{"formula": "Cs₇Li₂O₈Si₂", "sg": "P1̄, #2", "xc": "DFT-PBE", "volumetric mass density [g/cm3]": 2.82, "cohesive energy per atom [eV per atom]": 4.17, "electronic DOS g(EF) [per eV per atom]": 0.11}
{"formula": "Cu₂Si₂Th", "sg": "I4/mmm, #139", "xc": "r2SCAN+rVV10", "E_form [eV per atom]": -0.61}
{"formula": "pyrochlore yttrium digermanate", "sg": "Fd3̄m, #227", "xc": "DFT-HSE06", "theoretical band-gap energy [eV]": 5.19}
{"formula": "RhV(110) surface", "sg": "Cmmm, #65", "xc": "learned potential, on a structure that it relaxed and DFT didn't", "adsorption energy of atomic hydrogen with the structure optimized and evaluated by a machine-learning potential [eV]": -0.84, "adsorption energy of atomic nitrogen with the structure optimized and evaluated by a machine-learning potential [eV]": -1.38, "hydrogen adsorption energy minus nitrogen adsorption energy with structures relaxed and evaluated by a machine-learning potential [eV]": 0.54}
{"formula": "hafnium disilicide(150) surface", "sg": "Cmmm, #65", "xc": "DFT-r2SCAN", "surface formation energy [J/m2]": 1.52}
{"formula": "B2 GaIr", "experimental value": "formation enthalpy = -86.6 kJ/mol (298 K, direct synthesis calorimetry)", "xc": "DFT-r2SCAN", "E_form [eV per atom]": -0.43}
{"formula": "B₂CeOs₂Rh", "sg": "Cmmm, #65", "xc": "DFT-r2SCAN", "volumetric mass density [g/cm3]": 13.34, "formation energy with respect to competing phases [meV/atom]": 16, "cohesive energy per atom [eV per atom]": 6.88, "electronic DOS g(EF) [per eV per atom]": 0.79}
{"formula": "cesium magnesium triiodide", "sg": "P6₃/mmc, #194", "xc": "r2SCAN+rVV10", "total magnetic moment per atom [μB/atom]": 0.00}
{"formula": "HfN gate on 2.4 nm HfO₂ with a 0.5 nm SiO₂ interfacial layer and 2 N in the oxygen plane", "xc": "DFT-PBEsol", "work of separation W_sep [J/m2]": 6.06}
{"formula": "NbW (B₂) with W richness of 0", "xc": "VASP (PBEsol)", "averaged surface energy [J/m2]": 2.32, "spread in work function [meV]": 170, "mean surface stress ⟨f⟩ [N/m]": 2.60}
{"formula": "CoS₂Tl", "sg": "R3̄m, #166", "xc": "r2SCAN+rVV10", "volumetric mass density [g/cm3]": 7.41, "formation energy with respect to competing phases [meV/atom]": 69, "cohesive energy per atom [eV per atom]": 3.80, "electronic DOS g(EF) [per eV per atom]": 0.39}
{"formula": "NaLuPd2", "sg": "Fm-3m", "xc": "a learned potential, which relaxed it where DFT didn't", "volume V from ML-potential-only geometry optimization [Å³ per atom]": 18.55, "MLIP formation energy of the MLIP-relaxed structure [eV per atom]": -0.524, "energy above hull after MLIP-only relaxation [meV/atom]": 217}
{"formula": "Ba₂CuHgO₅", "sg": "P4/mmm, #123", "xc": "DFT-r2SCAN", "theoretical band-gap energy [eV]": 0.00}
{"formula": "InY[Ir(CN)6]2 at +0.1% strain", "xc": "r2SCAN-D4", "K (uniform strain) [GPa]": 34.3, "binding energy of H₂O [kJ mol⁻¹]": 44.5, "density (calc.) [g/cm3]": 2.38}
{"formula": "GdFeO3-type NaO₃Pa(001) surface", "xc": "r2SCAN+rVV10", "IP [eV]": 5.05}
{"formula": "Sr6YSc(BO3)6", "sg": "R-3", "xc": "DFT-HSE06", "theoretical smallest valence-to-conduction band separation at the same k-point [eV]": 6.61}
{"formula": "Ag₂O₆PdTi", "sg": "C2/m, #12", "xc": "DFT-HSE06", "theoretical smallest valence-to-conduction band separation at the same k-point [eV]": 1.77}
{"formula": "ordered Sn₀.₅Si₀.₅S₂", "sg": "C2/m, #12", "xc": "r2SCAN+rVV10", "volumetric mass density [g/cm3]": 3.37, "cohesive energy per atom [eV per atom]": 4.02}
{"formula": "As₆O₂₅Si₄Sn", "sg": "R3, #146", "xc": "DFT-r2SCAN", "theoretical band-gap energy [eV]": 4.16}
{"formula": "NdTe₄Tl", "sg": "P4/nbm, #125", "case": "face: (0 0 1)", "xc": "r2SCAN+rVV10, with faces that a learned potential relaxed and DFT didn't", "5 nm particle formation energy from slabs optimized with a machine learning potential rather than DFT [eV per atom]": -0.732}
{"formula": "CuH₃Na₂", "sg": "P6̄2m, #189", "xc": "DFT-PBE", "E_form [eV per atom]": -0.07}
{"formula": "ScIr (B₂) with Ir richness of 0.8", "xc": "Quantum ESPRESSO (PBE, unrelaxed)", "averaged surface energy [J/m2]": 1.80, "{100} area fraction [%]": 10.7, "mean electron work function [eV]": 3.41}
{"formula": "aluminum oxide chloride", "sg": "Pmmn, #59", "experimental value": "density = 2.6 g/cm³ (powder, X-ray density, X-ray diffraction)", "xc": "r2SCAN+rVV10", "volumetric mass density [g/cm3]": 2.95, "formation energy with respect to competing phases [meV/atom]": 5, "cohesive energy per atom [eV per atom]": 5.33}
{"formula": "BeZr6Cl12", "sg": "R-3", "xc": "r2SCAN+rVV10", "E_form [eV per atom]": -1.96}